Simulation summary

PET-OMat-S (machine-learned potential) gives La2Co3 [Cmce, #64] (+1.6% uniaxial strain along [001]) a volume of 19.1 Å³ per atom. Experiment gives unstrained La2Co3 (Cmce) a volume of 19.59 Å³/atom (diffraction). rev-vdW-DF2 gives In3Na5O4 [Cm, #8] a density of 3.350 g/cm³, a mean distance to the nearest neighbour of 2.124 Å, a lattice constant a of 7.034 Å, a lattice constant b of 7.283 Å, a lattice constant c of 10.21 Å and a β of the conventional cell of 97.34 °. r²SCAN predicts that LiRhIn2 [Fm-3m, #225] has a volume of 16.9 Å³ per atom. GGA-PBEsol gives SnGe2Te3 [P-3m1, #164] (remark: doubtful: the gap is so narrow that the bands may be crossed or inverted) a calculated smallest direct gap of 0.150 eV. GGA-PBE gives Na2PtO2 [Immm, #71] (-1.2% biaxial strain in the (001) plane) a calculated band gap of 1.43 eV. r²SCAN predicts that GeSi2C2Sn [Imm2, #44] has an energy of formation of 0.21 eV per atom. GGA-PBE gives cubic barium dichloride [Fm-3m, #225] (-1.5% uniaxial strain along [001]) a mean electron mass of 0.41 electron masses. GGA-PBEsol predicts that ordered Zr0.5Ti0.5N [Cmmm, #65] (-1% biaxial strain in the (010) plane) has a volume of 10.5 Å³ per atom. GGA-PBE gives CoNi2TeO6 [R3, #146] (+4.5% shear strain between [11-20] and [0001]) a largest spin moment on one atom of 2.538 μB and a shear stress of 2.681 GPa. HSE predicts that a free-standing 2D crystal of vanadium(IV) selenide (VSe2) (+2% biaxial strain in its plane) (remark: doubtful: the run may have ended in a false, metastable or unconverged electronic or spin state) has an ionization potential of 6.30 eV. rev-vdW-DF2 gives ScB2N3 [Amm2, #38] a mean electron mass of 0.97 electron masses. r²SCAN predicts that PdAuSn8 [C222] (remark: doubtful) has a density of states within about 0.2 eV of the Fermi level of 0.401 states/eV per atom.